First-principles data

- orthorhombic Ta3CP (space group Cmcm): r²SCAN density of states within about 0.2 eV of the Fermi level 0.471 states/eV per atom
- A15 V3Au (space group Pm-3n), (111)-plane biaxial strain: +1.5%: optB88-vdW density of states within about 0.2 eV of the Fermi level 1.776 states/eV per atom
- monoclinic Hf4FeCuP2 (space group Pm), +1% axial strain in the [001] direction: AM05 density of states within about 0.2 eV of the Fermi level 0.628 states/eV per atom
- rhombohedral HfNbSnS6 (space group R3): rVV10 density of states within about 0.2 eV of the Fermi level 0.251 states/eV per atom, shear modulus (Hill average) 21.73 GPa, Young's modulus (Hill average) 54.32 GPa, elastic constant C11 114.8 GPa, elastic constant C12 30.98 GPa, elastic constant C13 11.65 GPa
- hexagonal DyZnSi (space group P-6m2): HSE06 density of states within about 0.2 eV of the Fermi level 0.322 states/eV per atom, spin polarisation near the Fermi level -1.33 %, largest spin moment on one atom 5.104 μB
- Cu2MnGeS4 (space group I-42m), +1% biaxial strain in the (001) plane: PBEsol density of states within about 0.2 eV of the Fermi level 0.111 states/eV per atom, spin polarisation near the Fermi level 10.55 %, largest spin moment on one atom 3.969 μB, energy relative to the unstrained cell 0.951 meV/atom, mean in-plane stress, positive in tension 0.903 GPa [experiment: unstrained Cu2MnGeS4 (Pmn21): ordered moment 4.3 μB (for Mn, neutron diffraction)]
- tetragonal TiMn (space group P4/nmm): r²SCAN density of states within about 0.2 eV of the Fermi level 1.123 states/eV per atom, mean Fermi velocity 2.412 10⁵ m/s
- orthorhombic ZrNiSb (space group Cmcm): revTPSS density of states within about 0.2 eV of the Fermi level 0.715 states/eV per atom
- ScMoFe (space group Imma): optPBE-vdW density of states within about 0.2 eV of the Fermi level 0.861 states/eV per atom, spin polarisation near the Fermi level -13.37 %, largest spin moment on one atom 0.911 μB
- tetragonal CrP (space group I4_1md), same cell size and shape as VP: revTPSS density of states within about 0.2 eV of the Fermi level 0.716 states/eV per atom, mean Fermi velocity 2.349 10⁵ m/s, largest spin moment on one atom 0.749 μB
- trigonal V6N (space group P-31m), same cell size and shape as Mn6N: r²SCAN density of states within about 0.2 eV of the Fermi level 1.133 states/eV per atom
- SrMnAs (space group P4/nmm), at 4.5 GPa: PBEsol+SOC density of states within about 0.2 eV of the Fermi level 0.456 states/eV per atom, largest spin moment on one atom 1.883 μB, largest orbital moment on one atom, in size 0.025 μB
- TiRuNi3Al3 (space group Amm2): PBEsol density of states within about 0.2 eV of the Fermi level 0.623 states/eV per atom
- tetragonal Sc4RhCo3 (space group P4/mmm): HSE06 density of states within about 0.2 eV of the Fermi level 0.164 states/eV per atom
- tetragonal CuTi4Al5 (space group P4/mmm), +2.25% [001]/[110] shear strain: r²SCAN+D3(BJ)-ATM density of states within about 0.2 eV of the Fermi level 0.649 states/eV per atom, energy relative to the unstrained cell 3.098 meV/atom, shear stress 2.891 GPa
- tetragonal Sc3Au2Ag (space group P4/mmm): r²SCAN+rVV10 density of states within about 0.2 eV of the Fermi level 0.641 states/eV per atom